Simulation summary

Ge3Si2C in No. 8 by GFN1-xTB (tight binding) → average volume per atom 20.3 Å³/atom
chalcopyrite silver gallium selenide in No. 122 by DFT-PBE → average volume per atom 25.8 Å³/atom [experiment: volume 24.26 Å³/atom (diffraction)]
MgZn6Se7 (magnesium zinc selenide) in No. 160 by DFT-PBE → average volume per atom 24.1 Å³/atom
intermetallic TaAg3 in No. 221 by PW91 → average volume per atom 18.0 Å³/atom
SnMo3S6Se2 in No. 156 by PBE+D3(BJ) → average volume per atom 18.9 Å³/atom
Cs4BiTaCl12 (cesium bismuth tantalum chloride) in No. 166 by r2SCAN+D3(BJ)-ATM → average volume per atom 32.1 Å³/atom
intermetallic Fe3Co4PtPd4 in No. 25, -0.75% biaxial strain in the (010) plane by EAM (force field) → average volume per atom 12.8 Å³/atom
ordered In0.5Ga0.5N in No. 187 by DFT (r2SCAN) → average volume per atom 13.2 Å³/atom
intermetallic TaWCo6 in No. 187 by SCAN → average volume per atom 11.3 Å³/atom
ordered Ba0.5Sr0.5TiO3 in No. 123, +3% biaxial strain in the (001) plane by DFT-PBE → average volume per atom 13.2 Å³/atom
anatase titanium dioxide, -1.2% biaxial strain in the (001) plane by PET-OMAD-S (machine-learned potential) → average volume per atom 11.2 Å³/atom [experiment: unstrained TiO2 (I41/amd): volume 11.36 Å³/atom (diffraction)]
KScO2 (potassium scandium oxide) in No. 166 by PET-OMat-S (machine-learned potential) → average volume per atom 14.1 Å³/atom